Simulation summary

[HSEsol] orthorhombic RbCuZrSe3 [No. 63]: formation energy = -1.3 eV/atom
[r2SCAN+rVV10] Heusler Fe2MnSi: formation energy = -0.2 eV/atom
[BEEF-vdW] pseudobrookite magnesium dititanate: formation energy = -3.0 eV/atom [experimental value: formation enthalpy = -2508 kJ/mol (powder, 298 K, quoted from thermochemical tables)]
[DFT-HSE06] tetragonal Sr3Cu2Sc2O5S2 [No. 139]: formation energy = -2.6 eV/atom
[RPBE] rhombohedral sodium lutetium sulfide (NaLuS2) [No. 166]: formation energy = -1.8 eV/atom
[r2SCANh] farringtonite (magnesium phosphate): formation energy = -2.9 eV/atom [experimental value: formation enthalpy = -3780.7 kJ/mol (298 K)]
[MS2] scheelite-type barium tungstate [No. 88]: formation energy = -2.7 eV/atom [experimental value: formation enthalpy = -1634 kJ/mol (tetragonal)]
[revTPSS] A15 V3Ir: formation energy = -0.5 eV/atom